Calculated properties

| formula | symmetry | case | theory | V/N [Å³ per atom] | experiment |
|---|---|---|---|---|---|
| C9H9NO2 | P-1 | -2.4% biaxial strain in the (001) plane | r²SCAN+D3(BJ) | 8.5 | unstrained C9H9NO2 (P-1): volume = 9.20 Å³/atom (150 K, diffraction) |